Simulation summary

NaBa2Cu3S5 (space group C2/m) was studied in rev-vdW-DF2, where its calculated band gap equals 0.4 eV. Ba2InSbSe5 (space group Cmc2_1, #36) was studied in HSE06, corrected for spin-orbit coupling, where its calculated band gap equals 1.5 eV. Experimentally, it has a band gap of 1.92 eV (powder). Within HSE06, BiO(IO3) (space group Pca21) is found to have a calculated band gap of 3.8 eV. Experimentally, it has an optical gap of 3.13 eV (orthorhombic, powder, 298 K, indirect, UV-vis diffuse reflectance). Within G0W0 from HSE06 with spin-orbit coupling, Ni3TeO6 (nickel orthotellurate) (space group R3, #146) (structure optimized with r2SCAN+U) is found to have a calculated band gap of 4.0 eV. As measured, it has an optical gap of 2.6 eV (roughly, the onset of strong interband transitions, at 4.2 and 300 K, from optical transmittance, on a single crystal).